Simulation summary

monoclinic Ba2CN2BrI (Cm); r2SCAN; static εr 8.5
monoclinic magnesium metavanadate (C2/m), under biaxial strain of -0.8% in the (001) plane; PBEsol (remark: doubtful: this method may have relaxed the cell to another structure than the given one; without LO-TO splitting); highest-frequency Γ mode without LO–TO splitting 1003 cm^-1 [expt.: unstrained MgV2O6 (C2/m): highest zone-centre phonon 925 cm⁻¹ (powder, Raman)]
monoclinic GaAlSe3 (gallium aluminum selenide) (Cc); r2SCAN; mean atomic volume 25.4 Å^3/atom
trigonal InSiS3 (P-31m), under biaxial strain of +0.5% in the (0001) plane; PET-MAD-S 1.6+D3(BJ) (machine-learned potential) (remark: without LO-TO splitting); highest-frequency Γ mode without LO–TO splitting 612 cm^-1